Computed values

PBE+D3(BJ) gives LiRu3S6 [P-3m1] a magnetic moment of 0.07 μB per atom.

PBE gives orthorhombic chromium diantimonide [Fdd2, orthorhombic] ((010) biaxial strain, ε = -1.5%) a magnetic moment of 0.00 μB per atom. As measured, unstrained CrSb2 (I4/mcm) has a saturation moment per atom of 0.4 μB (saturation moment).

SCAN predicts that MnFePtNi [Pmmm] (+3% biaxial strain in the (010) plane) (remark: not the ground state) has a magnetic moment of 1.93 μB per atom.

PBE+D3(BJ) gives Hf2ZrVSe8 [P-3m1] (+2% biaxial strain in the (0001) plane) a magnetic moment of 0.09 μB per atom.

r²SCAN predicts that trigonal Co<sub>2</sub>Nb<sub>2</sub>Ni<sub>2</sub>O<sub>9</sub> [P-3c1, trigonal] has a magnetic moment of 0.00 μB per atom.

r²SCAN predicts that L12 MnPt<sub>3</sub> has a magnetic moment of 1.16 μB per atom. In experiments on it, the saturation moment per atom is 1.01 μB.

PBE predicts that tetragonal In<sub>2</sub>KNi<sub>4</sub> [I4/mcm, tetragonal] has a magnetic moment of 0.00 μB per atom.

r²SCAN gives cubic CdFeMn<sub>4</sub>O<sub>8</sub> [F-43m, cubic] a magnetic moment of 0.86 μB per atom.

WC+SOC gives B2 CoTi a magnetic moment of 0.37 μB per atom.

r²SCAN gives hexagonal Fe<sub>4</sub>ScTa [P-6m2, hexagonal] (FM ordering) a magnetic moment of 1.26 μB per atom.

HSE03 gives monoclinic NbO<sub>8</sub>V<sub>3</sub> [Cm, monoclinic] a magnetic moment of 0.33 μB per atom.

PBE predicts that tetragonal MnPdPt<sub>2</sub> [P4mm, tetragonal] (in the unit cell of MnPdCo<sub>2</sub>) has a magnetic moment of 0.88 μB per atom.